DFT results

Ga2Al4AsP5 (P3m1) was studied in DFT (LDA), where its atomic volume equals 20.5 Å3/atom.
orthorhombic MgCd₂Te₃ (No. 44) was studied in PET-MAD-S 1.6 (machine-learned potential), where its atomic volume equals 34.6 Å3/atom.
Within hybrid DFT (HSE06), monoclinic ordered In₀.₄Al₀.₂Ga₀.₄P₀.₈As₀.₂ (No. 8) (-2.4% uniaxial strain along [100]) is found to have an atomic volume of 22.5 Å3/atom.
Within PET-OMat-S (machine-learned potential), orthorhombic Ta₇V (No. 47) (-1.6% biaxial strain in the (100) plane) is found to have an atomic volume of 17.5 Å3/atom.
In experiments on Bi2Se2Te (R-3m), the volume is 29.43 Å³/atom (diffraction). Within r2SCAN+D3(BJ), skippenite (Bi2Se2Te) (R-3m) is found to have an atomic volume of 30.8 Å3/atom.
Within DFT (LDA), tetragonal SrNbAsO₂ (No. 123) is found to have an atomic volume of 16.7 Å3/atom.
When CaH2 (Pnma) is measured, the volume is 11.98 Å³/atom (diffraction). tetragonal calcium dihydride (No. 136) was studied in DFT-PBEsol, where its atomic volume equals 15.2 Å3/atom.
Within AM05, triclinic NaAgI₆ (No. 2) (+0.75% biaxial strain in the (001) plane) (remark: doubtful: it relaxed to a cell whose proportions differ from the given one's by over 8%) is found to have an atomic volume of 40.8 Å3/atom.